## PbZn5Te6 (P3m1)
DFT (PBEsol) results
volume: 30.1 Å3/atom

## Ni8As2P (C2/m, no. 12), biaxial ε∥ = +0.8%, (001) plane
MACE-MPA-0 (machine-learned potential) results
volume: 11.8 Å3/atom

## Ag3AsS4 (Pmn21, no. 31)
r2SCAN meta-GGA results
volume: 22.5 Å3/atom
experiment: volume 22.33 Å³/atom (diffraction)

## Hf2In2C (R-3m, no. 166)
r2SCAN meta-GGA results
volume: 19.4 Å3/atom

## hcp Al (P63/mmc)
DFT-LDA results
volume: 15.8 Å3/atom
experiment: Al (Fm-3m): volume 16.60 Å³/atom (diffraction)

## Mn3Rh (P-4m2, no. 115)
DFT (PBEsol) results
volume: 11.8 Å3/atom

## GaAl4BAs6 (P3m1, no. 156)
PET-MAD-S 1.6 (machine-learned potential) results
volume: 21.4 Å3/atom

## Cs2PuO2F4 (C2/m, no. 12)
SevenNet-0 (machine-learned potential) results
volume: 21.3 Å3/atom

## UReB3 (P63/mmc, no. 194), biaxial ε∥ = +3.6%, (0001) plane
r²SCAN+SOC results
volume: 12.0 Å3/atom
experiment: unstrained UReB3 (P63/mmc): volume 11.40 Å³/atom (diffraction)

## AgC2N3 (Cmcm, no. 63), [001] axis strained uniaxially by +2%
DFT (PBEsol) results
volume: 14.7 Å3/atom
experiment: unstrained AgC2N3 (Pnma): volume 14.53 Å³/atom (diffraction)

## VSn (P213, no. 198)
PET-OMat-S (machine-learned potential) results
volume: 18.1 Å3/atom

## YOBr (P4/nmm, no. 129)
r²SCAN+rVV10 results
volume: 20.1 Å3/atom

## Ag2SnS2Te (Cmc21, no. 36), [100] axis strained uniaxially by +0.5%
HSE06 hybrid DFT results
volume: 27.6 Å3/atom

## CsRbH2Cl4 (I422, no. 97), pressure: 1.5 GPa
r2SCAN meta-GGA results
volume: 26.0 Å3/atom

## YScC3N6 (Cm, no. 8)
r2SCAN meta-GGA results
volume: 11.9 Å3/atom

## Ru2RhNi2Ga5 (R-3m, no. 166)
r2SCAN meta-GGA results
volume: 13.0 Å3/atom

## ZnV2O4 (R3m), spins alternating (11-20) planes
DFT (PBEsol) results
remark: doubtful: a label or description may not fit the structure that was computed
volume: 10.0 Å3/atom
experiment: ZnV2O4 (Fd-3m): volume 10.62 Å³/atom (diffraction)

## layered perovskite K2SrTa2O7
PET-MAD-S 1.6 (machine-learned potential) results
volume: 14.4 Å3/atom
experiment: volume 14.42 Å³/atom (diffraction)

## MgVF6 (C2/m, no. 12)
DFT (PBEsol) results
volume: 13.4 Å3/atom

## TaMnIr2 (Pmmm, no. 47)
DFT (PBEsol) results
remark: not the ground state
volume: 14.2 Å3/atom

## Mo2O3 (R-3c, no. 167), [11-20] axis strained uniaxially by +2%
PET-MAD-S 1.6 (machine-learned potential) results
volume: 10.5 Å3/atom

## Sn2Si4C5Ge (Pmm2), at 15 GPa
r2SCAN meta-GGA results
volume: 12.4 Å3/atom

## KAgC2 (P42/mmc, no. 131)
DFT (PBEsol) results
volume: 24.0 Å3/atom

## Pb2HfSnO6 (P4/mmm, no. 123)
DFT (PBEsol) results
volume: 13.7 Å3/atom